Calculated properties

## Cs2MgI4 (I4/mmm, tetragonal)
DFT (PBEsol) results
direction-averaged optical dielectric constant: 3.521
static refractive index n(0) averaged over directions: 1.877
birefringence (ne − no): -0.037

## ordered Mg0.8Cd0.2S (I-4m2, tetragonal)
PBEsol0 results
theoretical direct band gap: 4.311 eV

## ordered Ga0.25Al0.75N (P3m1, trigonal), at 20 GPa
DFT (r2SCAN) results
volumetric strain: -7.845 %

## CuMgPtSb (F-43m, cubic)
r²SCAN+SOC results
V/N: 16.8 Å3/atom

## ZrAs2O6F2 (P-3m1), at 2 GPa
r²SCAN0 results
theoretical direct band gap: 6.957 eV

## AlBAsSb (R3m, rhombohedral)
rev-vdW-DF2 results
theoretical energy band gap: 0.00 eV

## HfTaPd10 (C2/m, monoclinic)
hybrid DFT (HSE06) results
electronic DOS in a window of about ±0.4 eV centered on the Fermi energy: 0.293 states/eV per atom

## PbCdSn2Se4 (C2/m)
DFT (PBEsol) results
theoretical direct band gap: 0.374 eV

## VNb2Pt (P42/mmc)
rSCAN results
remark: doubtful: it includes the strain energy of another functional's geometry
ΔHf: -0.38 eV per atom

## In3Al3P2Sb4 (P3m1, trigonal)
DFT (PBEsol) results
ΔHf: -0.12 eV per atom

## ZrSiC2 (P63mc, hexagonal), -2.25% biaxial strain in the (0001) plane, other dimensions held
hybrid DFT (HSE06) results
theoretical direct band gap: 1.522 eV
E(ε) − E(0): 17.37 meV/atom
average in-plane stress (σxx + σyy)/2 (tensile > 0): -9.661 GPa

## CaMgLi (I4mm, tetragonal)
PET-OMat-S (machine-learned potential) results
remark: without LO-TO splitting
top zone-centre optical mode: 276 cm-1

## Nb2MoRu (P4/mmm, tetragonal)
PET-OMAD-S (machine-learned potential) results
bulk modulus B0: 222 GPa

## wurtzite zinc telluride, +1.5% biaxial strain in the (10-10) plane
PET-MAD-S 1.6 (machine-learned potential) results
average κL at 300 K: 20.31 W/mK
300 K lattice thermal conductivity (LTC) transverse to the c axis: 20.43 W/mK
κL,c(300 K): 20.07 W/mK
κl,avg (300 K, no isotope scattering): 21.25 W/mK
experimental value: unstrained ZnTe (F-43m): thermal conductivity 18 W/(m K) (300 K); unstrained ZnTe (cubic, F-43m): thermal conductivity 18 W/(m K) (300 K)

## GaAl2P2Sb (I-4m2, tetragonal)
vdW-DF-cx results
V/N: 23.7 Å3/atom

## MgAu2ZnAl (P3m1, trigonal)
SevenNet-0 (machine-learned potential) results
frequency of the lowest Γ-point optical mode (negative values denote imaginary frequencies): 45.83 cm-1

## ordered Zn0.5Hg0.5Te (Pmn21, orthorhombic), at 1 GPa
DFT (r2SCAN) results
remark: without LO-TO splitting
top zone-centre optical mode: 183 cm-1

## Na2ThAs2 (P-3m1), -1.2% biaxial strain in the (11-20) plane
LC-ωPBE results
theoretical direct band gap: 6.489 eV
E(ε) − E(0): 2.442 meV/atom
average in-plane stress (σxx + σyy)/2 (tensile > 0): -1.291 GPa

## Ta2NbC3 (Amm2, orthorhombic)
OFR2 results
electronic DOS in a window of about ±0.4 eV centered on the Fermi energy: 0.757 states/eV per atom

## FrAt (francium astatide) (Pm-3m, cubic)
r²SCAN+D3(BJ)-ATM results
static k value: 7.1

## CaPdN (P42/mmc, tetragonal)
DFT (r2SCAN) results
remark: doubtful: two programs disagree under PBEsol
c-axis Drude plasma frequency: 1.154 eV
ρλ along the c-axis: 246.7 10⁻¹⁶ Ω m²

## ordered In0.8Ga0.2Sb (Imm2, orthorhombic)
PET-OMAD-S+D3(BJ) (machine-learned potential) results
V/N: 32.1 Å3/atom

## Hg4PbSe4Te (Imm2, orthorhombic)
MACE-MPA-0 (machine-learned potential) results
ΔHf: -0.22 eV per atom

## Ca2Si3 (C2/m, monoclinic)
DFT (r2SCAN) results
average Si-site bond length (first coordination sphere): 2.340 angstrom

## K2GaH5 (P4/mmm, tetragonal)
DFT (r2SCAN) results
crystallographic density Dx: 2.078 g cm⁻³
mean nearest-neighbour distance: 2.004 angstrom
lattice parameter a: 5.783 angstrom
c-axis lattice parameter: 3.655 angstrom
Ga-site bond length averaged over the 6 nearest neighbours: 1.768 angstrom

## SrCaO2 (R-3m)
rigid-ion Morse (force field) results
elastic constant C44: 70.93 GPa
VRH Poisson's ratio: 0.269
speed of sound (longitudinal, polycrystalline): 6.142 km/s
speed of sound (shear waves, polycrystal): 3.453 km/s
θD from the mean sound velocity: 461.8 K

## AlB2P3 (P3m1, trigonal), +1.5% uniaxial strain along [0001], other dimensions held
DFT (r2SCAN) results
theoretical energy band gap: 0.39 eV

## K2NaInI4 (P2/m, monoclinic), +1.5% uniaxial strain along [010], other dimensions held
DFT-LDA results
theoretical energy band gap: 2.56 eV

## WSn3S5Se3 (Pm, monoclinic)
r²SCAN+rVV10 results
frequency of the lowest Γ-point optical mode (negative values denote imaginary frequencies): 42.38 cm-1

## ordered MoGe0.5Si1.5 (C2, monoclinic)
SG4 results
remark: doubtful: it includes the strain energy of another functional's geometry
ΔHf: -0.49 eV per atom

## Pb3SeO4I2 (Amm2, orthorhombic)
DFT (PBEsol) results
ΔHf: -0.98 eV per atom

## ordered Rb2Te0.5Se0.5 (P4/mmm, tetragonal)
DFT (r2SCAN) results
frequency of the lowest Γ-point optical mode (negative values denote imaginary frequencies): 48.73 cm-1
direction-averaged optical dielectric constant: 3.161
static refractive index n(0) averaged over directions: 1.778
birefringence (ne − no): 0.003